Simulation summary

Cd1 Cl6 Cs2 Pb1 in Fm-3m by PET-MAD-S 1.6 (machine-learned potential) (remark: without LO-TO splitting) -> top zone-centre optical mode 284 cm⁻¹
Mo1 Se1 Te1 in P-6m2, -1.5% biaxial strain in the (0001) plane by LDA (remark: without LO-TO splitting) -> top zone-centre optical mode 347 cm⁻¹
NiAl in R-3m, -0.8% biaxial strain in the (0001) plane by PET-OMat-S (machine-learned potential) (remark: without LO-TO splitting) -> top zone-centre optical mode 341 cm⁻¹
Mo1 Os1 Ta2 in Fm-3m, -1.5% biaxial strain in the (001) plane by SevenNet-l3i5 (machine-learned potential) (remark: without LO-TO splitting) -> top zone-centre optical mode 149 cm⁻¹
Mg3ZnO4 in P4/mmm, -3.6% uniaxial strain along [001], other dimensions held by PBE (remark: without LO-TO splitting) -> top zone-centre optical mode 644 cm⁻¹
Al3 Lu1 O6 in R3 by PBEsol+D3(BJ) (remark: without LO-TO splitting) -> top zone-centre optical mode 755 cm⁻¹
Li1 Ni6 P4 in P-6m2 by SevenNet-0 (machine-learned potential) (remark: without LO-TO splitting) -> top zone-centre optical mode 367 cm⁻¹
TiCo in Pm-3m, +0.75% biaxial strain in the (001) plane by PET-OMat-S (machine-learned potential) (remark: without LO-TO splitting) -> top zone-centre optical mode 216 cm⁻¹
zinc-blende mercuric selenide in F-43m by Stillinger-Weber (force field) (remark: without LO-TO splitting) -> top zone-centre optical mode 216 cm⁻¹ [measured: highest zone-centre phonon = 132 cm⁻¹ (far-infrared reflectivity)]
Cd1 Hg3 Se2 Te2 in Pm by Stillinger-Weber (force field) (remark: without LO-TO splitting) -> top zone-centre optical mode 230 cm⁻¹
Al2 Au2 Th1 in P4/nmm, -1.5% biaxial strain in the (110) plane by PET-OMat-S (machine-learned potential) (remark: without LO-TO splitting) -> top zone-centre optical mode 347 cm⁻¹
Fe1 N1 Na1 in P6_3mc, +1% biaxial strain in the (10-10) plane, other dimensions held by PBE (remark: without LO-TO splitting) -> top zone-centre optical mode 658 cm⁻¹
Mg2CdZnO4 in Pm by SevenNet-l3i5 (machine-learned potential) (remark: without LO-TO splitting) -> top zone-centre optical mode 566 cm⁻¹
Ni1 Si1 Ti1 in F-43m, -2.4% biaxial strain in the (110) plane by PBE (remark: without LO-TO splitting) -> top zone-centre optical mode 364 cm⁻¹
geikielite (magnesium metatitanate) by PBEsol (remark: without LO-TO splitting) -> top zone-centre optical mode 702 cm⁻¹ [measured: highest zone-centre phonon = 714 cm⁻¹ (powder, 293 K, Raman spectroscopy)]
S1 Se1 Zn2 in P3m1 by PBEsol (remark: without LO-TO splitting) -> top zone-centre optical mode 302 cm⁻¹
Hf1 N4 V1 Zr2 in Pmm2 by SevenNet-l3i5 (machine-learned potential) (remark: without LO-TO splitting) -> top zone-centre optical mode 529 cm⁻¹
2H-tungsten(IV) selenide in P6_3/mmc, +3% biaxial strain in the (0001) plane, other dimensions held by PBE+D3(BJ) (remark: without LO-TO splitting) -> top zone-centre optical mode 296 cm⁻¹ [measured: unstrained WSe2 (P63/mmc): highest zone-centre phonon = 310 cm⁻¹ (resonant Raman scattering)]
rock-salt indium(III) nitride in Fm-3m by PBE (remark: without LO-TO splitting) -> top zone-centre optical mode 243 cm⁻¹ [measured: InN (F-43m): highest zone-centre phonon = 457 cm⁻¹ (film, Raman scattering)]
O4 Sb1 Sc1 in I-4 by revPBE+D3(BJ)-ATM (remark: without LO-TO splitting) -> top zone-centre optical mode 830 cm⁻¹
Ag2 K2 Se1 Te1 in P4mm, +1.6% uniaxial strain along [001] by PBEsol (remark: without LO-TO splitting) -> top zone-centre optical mode 142 cm⁻¹
GaTe, sheet by PBE+D3(BJ) (remark: without LO-TO splitting) -> top zone-centre optical mode 282 cm⁻¹
MgNi2O3 in P-3m1, -1% biaxial strain in the (0001) plane by PET-OMat-S (machine-learned potential) (remark: without LO-TO splitting) -> top zone-centre optical mode 581 cm⁻¹
MoCrS4 in P-6m2 by SevenNet-0+D3(BJ) (machine-learned potential) (remark: without LO-TO splitting) -> top zone-centre optical mode 426 cm⁻¹
Hf1 N4 Sc3 in Pm-3m, +3% uniaxial strain along [001], other dimensions held by MACE-MPA-0 (machine-learned potential) (remark: without LO-TO splitting) -> top zone-centre optical mode 495 cm⁻¹
yttrium monoaluminate in R-3c by LDA (remark: without LO-TO splitting) -> top zone-centre optical mode 782 cm⁻¹
lead(II) selenide, two-dimensional crystal by PBE (remark: without LO-TO splitting) -> top zone-centre optical mode 168 cm⁻¹
chalcopyrite magnesium silicon nitride by PBEsol (remark: without LO-TO splitting) -> top zone-centre optical mode 866 cm⁻¹ [measured: MgSiN2 (wurtzite-derived orthorhombic, Pna21): highest zone-centre phonon = 1026 cm⁻¹ (powder, Raman)]
Ag6 C1 Te1 in P-6m2 by PET-OMAD-S (machine-learned potential) (remark: without LO-TO splitting) -> top zone-centre optical mode 565 cm⁻¹
TaSi5C6 in P31m by PET-OMat-S (machine-learned potential) (remark: without LO-TO splitting) -> top zone-centre optical mode 809 cm⁻¹
L10 NiFe, at 5 GPa by SevenNet-l3i5 (machine-learned potential) (remark: without LO-TO splitting) -> top zone-centre optical mode 251 cm⁻¹
Ag1 As1 Cl6 Cs2 in Fm-3m, on the lattice of Cs2AgSbCl6 by PBE (remark: without LO-TO splitting) -> top zone-centre optical mode 226 cm⁻¹